{"formula": "trigonal InAlSb2", "sg": "P3m1, #156", "xc": "GGA-PBEsol", "a-axis lattice constant [angstrom]": 4.470, "length of lattice vector c [angstrom]": 7.363, "density [g/cm³]": 5.022, "average nearest-neighbour interatomic distance [angstrom]": 2.710, "minimum first-shell distance around Sb [angstrom]": 2.675, "d_max from Sb to its first coordination shell [angstrom]": 2.823}
{"formula": "orthorhombic CoNiB2", "sg": "Amm2, #38", "xc": "r²SCAN", "average DOS within approximately ±0.2 eV of the Fermi level [states/eV per atom]": 0.497, "average electron speed at the Fermi level [10⁵ m/s]": 3.448}
{"formula": "hexagonal Sr2Pt5Cd5", "sg": "P-6m2, #187", "xc": "GGA-PBE", "average volume per atom [A^3/atom]": 21.6}
{"formula": "GeSb2SeTe3", "case": "sheet, -1% uniaxial strain along a shortest lattice vector", "xc": "LDA", "remark": "doubtful: the gap is so narrow that the bands may be inverted", "me* [m0]": 0.10}
{"formula": "t-Te", "case": "at a pressure of 1.5 GPa", "xc": "PBE+D3(BJ)", "lowest q = 0 optical phonon frequency ν_opt (minus sign if imaginary) [cm^-1]": 80.62}
{"formula": "monoclinic BaCaZr2O6", "sg": "Pm, #6", "xc": "LDA", "a-axis lattice constant [angstrom]": 4.186, "b lattice parameter [angstrom]": 5.806, "length of lattice vector c [angstrom]": 5.806, "density [g/cm³]": 5.364, "average nearest-neighbour interatomic distance [angstrom]": 2.143, "conventional unit cell angle β [°]": 90.10}
{"formula": "Al2PdAu", "sg": "Fm-3m", "xc": "r2SCAN+rVV10", "bulk modulus K [GPa]": 164}
{"formula": "trigonal ReMo3S4Te4", "sg": "P3m1, #156", "xc": "LDA", "average DOS within approximately ±0.4 eV of the Fermi level [states/eV per atom]": 0.279}
{"formula": "monoclinic AlGaAs2", "sg": "Cm, #8", "xc": "GGA-PBEsol", "average volume per atom [A^3/atom]": 23.0}
{"formula": "monoclinic Ge3SiO8", "sg": "C2/m, #12", "xc": "GGA-PBE", "me* [m0]": 0.29}
{"formula": "orthorhombic ZnSiN2", "case": "+1.5% [100] uniaxial strain", "xc": "MACE-MPA-0 (machine-learned potential)", "strain energy [meV/atom]": 2.130, "stress along the uniaxial loading direction (positive for tension) [GPa]": 4.297}
{"formula": "10H-ZnS", "case": "initialized in the P63mc phase", "xc": "r²SCAN", "average volume per atom [A^3/atom]": 19.6, "experimental value": "volume 19.76 Å³/atom (10-layer polytype, diffraction)"}
{"formula": "Hf2ZrTaO8", "sg": "Amm2", "case": "-4.5% uniaxial strain along [010]", "xc": "GGA-PBEsol", "average volume per atom [A^3/atom]": 10.7}
{"formula": "monoclinic Sn4S5Te3", "sg": "Cm, #8", "xc": "r²SCAN", "remark": "doubtful: it includes the strain energy of another functional's geometry", "E_f [eV/atom]": -0.31}
{"formula": "ZrSnCl8", "sg": "P2", "xc": "PET-OMAD-S+D3(BJ) (machine-learned potential)", "lowest q = 0 optical phonon frequency ν_opt (minus sign if imaginary) [cm^-1]": 45.58}
{"formula": "orthorhombic Na2ClI", "sg": "Amm2, #38", "xc": "rev-vdW-DF2", "E_f [eV/atom]": -1.64}